Computed values

BaHgS₄C₄N₄ (I4̄, No. 82) by r2SCAN => formation enthalpy -0.16 eV per atom
CoSn2 (I4/mcm) by r2SCAN => formation enthalpy 0.11 eV per atom
ZnCuCaP₂ (P2/m, No. 10) by r²SCAN+rVV10 => formation enthalpy -0.68 eV per atom
Au₂ThAs₂ (P3̄m1, No. 164) by r2SCAN => formation enthalpy -0.67 eV per atom
rutile tantalum dioxide by r²SCAN+rVV10 => formation enthalpy -2.85 eV per atom
SrTiP₂O₈ (C2/c, No. 15) by r2SCAN => formation enthalpy -2.95 eV per atom
Au₅Ca (P6/mmm, No. 191) by PBEsol => formation enthalpy -0.40 eV per atom
RbRuAs (P4/nmm) by r²SCAN+rVV10 => formation enthalpy -0.43 eV per atom
rutile-type ZrO2 (P42/mnm) by r2SCAN => formation enthalpy -3.69 eV per atom [expt.: ZrO2 (monoclinic, P21/c): formation enthalpy -1100 kJ/mol (298 K)]
KBrO3 (R3m) by HSE06 => formation enthalpy -0.55 eV per atom [expt.: formation enthalpy -0.7466 eV/atom (298 K)]
GaSnO₄B (Pnma, No. 62) by r²SCAN+rVV10 => formation enthalpy -2.14 eV per atom
cesium metavanadate (CsVO₃) (Pbcm, No. 57) by r2SCAN => formation enthalpy -2.56 eV per atom
LiNa₅B₂P₄ (P1̄, No. 2) by r²SCAN+rVV10 => formation enthalpy -0.46 eV per atom
Al₂OsTc (P4/nmm, No. 129) by r2SCAN => formation enthalpy -0.51 eV per atom
Pb2BiOF5 (Imm2) by PBEsol => formation enthalpy -2.13 eV per atom
RhNb (Pmma, No. 51) by r2SCAN => formation enthalpy -0.43 eV per atom
Mg₈Ca₁₃Te₇O₄₂ (R3, No. 146) by r2SCAN => formation enthalpy -2.50 eV per atom
Ti₄MgC₂S (P6₃/mmc, No. 194) by r2SCAN => formation enthalpy -0.98 eV per atom
NbInS₂ (P6̄m2, No. 187) by PBEsol => formation enthalpy -0.95 eV per atom
lanthanum dihydride (LaH₂) (P6̄2m, No. 189) by r2SCAN => formation enthalpy -0.57 eV per atom [expt.: LaH2 (Fm-3m): formation enthalpy -208 kJ/mol (roughly)]
CuZn3 (Pmm2) by r2SCAN => formation enthalpy -0.07 eV per atom [expt.: CuZn3 (phase not stated): formation enthalpy -30.1 kJ/mol (298 K)]
LuB4 (P4/mbm) by r2SCAN => formation enthalpy -0.60 eV per atom
AuLi₂NaS₂ (Ibam, No. 72) by HSE06 => formation enthalpy -1.09 eV per atom
rock-salt tin monophosphide by r2SCAN => formation enthalpy 0.00 eV per atom